Formula; Space group; Method; Average linear thermal expansion coefficient at 300 K (machine-learning potential) [ppm/K]; Linear thermal expansivity α averaged over 300–1000 K with a machine-learned force field [ppm/K]; Thermodynamic Grüneisen parameter at 300 K computed with a machine-learned interatomic potential; αV KT (300 K, ML potential) [MPa/K]; Axial thermal expansivity along a at T = 300 K using a machine-learned force field [ppm/K]; αb (300 K, MLIP) [ppm/K]; experiment
geikielite (MgTiO3); R-3; a learned potential, quasi-harmonic to first order, on a structure that the potential relaxed and DFT didn't; 8.0; 9.8; 1.42; 4.17; 6.8; 6.8; linear thermal expansion coefficient = 9.2 10⁻⁶/K (313 to 673 K, commercial dielectric ceramic grade), linear thermal expansion coefficient = 7.9 10⁻⁶/K (powder, in the basal plane, 298 to 473 K, high-temperature XRD)
ZrGe2; Cmcm; a learned potential, quasi-harmonic to first order, on a structure that the potential relaxed and DFT didn't; 9.8; 10.2; 1.57; 3.42; 11.5; 6.6; -
HgPt5P; No. 123; a learned potential, quasi-harmonic to first order, on a structure that the potential relaxed and DFT didn't; 9.8; 10.1; 2.66; 6.78; 9.8; 9.8; -